Computed values

1. 2H-MoTe₂ in P6₃/mmc, No. 194: HSE06@PBE calculated minimum direct band gap 1.528 eV [measured: smallest direct gap = 1.03 eV (room-temperature photoluminescence)]
2. indium gallium aluminum arsenide In₂Ga₂AlAs₅ in R3m, No. 160, ordered, space group R3m, 21% unlike pairs: GGA-PBEsol relative energy taking the R3m atomic ordering with 43% unlike-species pairs as zero 0.170 meV atom⁻¹
3. scandium gallium oxide ScGaO₃ in R32, No. 155: GGA-PBE (remark: doubtful) directionally averaged hole effective mass (harmonic mean) 1.447 m₀
4. CuPt-ordered Ga₀.₅Al₀.₅As, +3% strain along [1-100], no Poisson relaxation: PET-OMat-S (machine-learned potential) elastic strain energy 7.893 meV atom⁻¹, uniaxial stress σ (positive in tension) 3.486 GPa
5. HgPbSTe in P4/mmm, at 1.5 GPa: r²SCAN N(E) within ~0.2 eV of E_F 0.333 states/eV per atom
6. RuNi₂AgAl₄ intermetallic in R-3m, No. 166: GGA-PBE N(E) within ~0.2 eV of E_F 0.303 states/eV per atom
7. Sn₃SO₆, nanosheet: LDA electron band mass 0.58 m₀
8. lutetium cobalt manganese oxide LuCoMnO₄ in R3m, No. 160: PET-OMat-S (machine-learned potential) softest optical mode frequency at q = 0 (negative if unstable) 89.37 cm⁻¹
9. ZrTiO4 in Cmmm, +1% biaxial strain in the (001) plane, other dimensions held: vdW-DF-C09 (remark: doubtful) electron band mass 0.90 m₀
10. vanadium zirconium carbide VZrC₂ in P4/mmm, No. 123: GGA-PBE cell volume per atom 11.1 Å^3/atom
11. LaBi2O4Cl in P4/mmm: r²SCAN cell volume per atom 17.9 Å^3/atom
12. lanthanum yttrium aluminum oxide LaYAl₂O₆ in P-3m1, No. 164, lattice parameters set to LaScAl₂O₆ values: SCAN calculated bandgap energy 4.31 eV
13. Au in Im-3m, No. 229: WC (remark: doubtful) N(E) within ~0.2 eV of E_F 0.286 states/eV per atom
14. potassium lithium bismuth oxide KLi₆BiO₆ in R-3m, No. 166, +1.5% strain along [1-100], no Poisson relaxation: PBE+D4 directionally averaged hole effective mass (harmonic mean) 1.806 m₀, elastic strain energy 1.036 meV atom⁻¹, uniaxial stress σ (positive in tension) 2.007 GPa
15. open-framework Si (Si24) in Cmcm: B3LYP calculated minimum direct band gap 1.790 eV [measured: smallest direct gap = 1.39 eV (powder, optical absorption edge)]
16. sodium calcium vanadium oxide NaCa₂V₃O₁₀ in P4/mmm, No. 123: GGA-PBE (remark: doubtful: the gap is so narrow that the bands may be inverted) electron band mass 0.33 m₀
17. CaZnGeSb₂ in P-6m2, No. 187: r2SCAN+rVV10 cell volume per atom 28.5 Å^3/atom
18. Zn₃STe₂ in Cm, No. 8, +3% biaxial strain in (010), no Poisson relaxation: GGA-PBE mean NN distance 2.530 Å, shortest Te nearest-neighbour distance 2.636 Å, distance from Te to its farthest first-shell neighbor 2.765 Å
19. GaAl4As5 in Imm2: r2SCAN+D3(BJ) (remark: doubtful: it includes the strain energy of another functional's geometry) heat of formation -0.57 eV atom⁻¹
20. manganese cobalt tin oxide MnCoSn₂O₆ in R3, No. 146: GGA-PBEsol cell length a 5.285 Å, cell parameter along the c axis 14.23 Å, ρ_calc 6.474 g/cm^3, mean NN distance 2.041 Å, shortest O nearest-neighbour distance 2.023 Å, distance from O to its farthest first-shell neighbor 2.258 Å
21. cubic SrF₂: GW (G0W0@PBE) calculated minimum direct band gap 10.34 eV
22. rock-salt AgBr in Fm-3m, No. 225, -0.5% biaxial strain parallel to (111): PET-MAD-S 1.6+D3(BJ) (machine-learned potential) softest optical mode frequency at q = 0 (negative if unstable) 84.69 cm⁻¹
23. lithium strontium tin sulfide Li₂SrSnS₄ in I-42m, No. 121, under an applied pressure of 2 GPa: PBE+D3 calculated minimum direct band gap 2.518 eV [measured: Li2SrSnS4 (tetragonal, I-42m) at ambient pressure: band gap = 3.1 eV]
24. calcium gallium phosphide CaGa₂P₂ in P6₃/mmc, No. 194, under an applied pressure of 2 GPa: GGA-PBE softest optical mode frequency at q = 0 (negative if unstable) 54.26 cm⁻¹